DFT results

When cubic BaSnO3 (Pm-3m) (-0.5% uniaxial strain along [111]) is calculated with GLLB-SC, the computed E$_{g}$ is 3.0 eV. Experimentally, unstrained BaSnO3 (perovskite, Pm-3m) has a band gap of 3.1 eV.
When TiS2 (P-3m1) (+1.5% biaxial strain in the (0001) plane) is calculated with LDA (remark: doubtful), the electronic density of states near the Fermi level (within about 0.2 eV) is 0.191 states/eV per atom.
We ran PBE on Sr3Nb2S7 (C2/m) (at 1 GPa) and found that its computed E$_{g}$ is 0.0 eV.
We ran RPBE+D3 on bcc Au and found that its average volume per atom is 19 Å3/atom. Experimentally, Au (Fm-3m) has a volume of 16.88 Å³/atom (293 K, diffraction).
When hexagonal CaCdAsI (P$\bar{6}$m2) is calculated with SCAN, the average volume per atom is 34 Å3/atom.
We ran PBEsol on monoclinic Mg$_{2}$ZnSi$_{2}$ (P2/c) and found that its D$_{calc}$ is 3.024 g cm⁻³, its mean NN distance is 2.540 Å, its lattice parameter along the a axis is 5.671 Å, its unit-cell parameter b is 4.945 Å, its lattice constant c is 7.223 Å and its β (conventional cell) is 112.7 deg.
When rhombohedral InAlN$_{2}$ (R3m) is calculated with PBEsol, the lattice parameter along the a axis is 3.301 Å, the lattice constant c is 16.39 Å, the D$_{calc}$ is 5.468 g cm⁻³ and the mean NN distance is 1.951 Å.
When inverse Heusler Mn$_{2}$CoSb is calculated with PBEsol, the lattice parameter along the a axis is 5.901 Å, the D$_{calc}$ is 9.390 g cm⁻³ and the mean NN distance is 2.555 Å. As measured, it has a = 5.904 Å (polycrystal, powder XRD).
When orthorhombic HfTiO$_{4}$ (Pmmm) is calculated with LDA (remark: doubtful: it includes the strain energy of another functional's geometry), the heat of formation is -3.7 eV atom⁻¹. As measured, HfTiO4 (orthorhombic alpha-PbO2 type, disordered, Pbcn) has a formation enthalpy of -2034 kJ/mol (powder, 298 K, oxide-melt solution calorimetry with tabulated oxide enthalpies).
We ran PET-OMat-S (machine-learned potential) on tetragonal CeFeRuP$_{2}$ (I$\bar{4}$m2) and found that its heat of formation is -1.0 eV atom⁻¹.
When BaSrHf2O6 (P4/mmm) (-2% uniaxial strain along [010]) is calculated with PBE+D3(BJ)-ATM, the electron effective mass m* is 0.47 m₀.
We ran GFN1-xTB (tight binding) on rhombohedral SnSiGe$_{2}$ (R3m) and found that its average volume per atom is 26 Å3/atom.
We ran PBE on hexagonal RhCo$_{3}$ (P$\bar{6}$m2) (pressure: 20 GPa) and found that its computed E$_{g}$ is 0.0 eV.
When monoclinic ZrHf$_{3}$Si$_{2}$Ge$_{2}$ (Pm) is calculated with r2SCAN, the electronic density of states near the Fermi level (within about 0.2 eV) is 0.252 states/eV per atom.
We ran PBE+U on tetragonal Eu$_{2}$Zr$_{2}$Si$_{3}$Sb$_{5}$ (P$\bar{4}$m2) and found that its maximum site-projected spin moment is 6.750 μ_B.
We ran PBEsol on orthorhombic Sc$_{2}$YN$_{3}$ (Immm) (remark: without LO-TO splitting) and found that its top zone-centre optical mode is 549 cm⁻¹.